Within DFT-PBE, Pt2Si in Pnma is found to have an average volume per atom of 15 Å3/atom. As measured, Pt2Si (I4/mmm) has a volume of 15.49 Å³/atom (diffraction).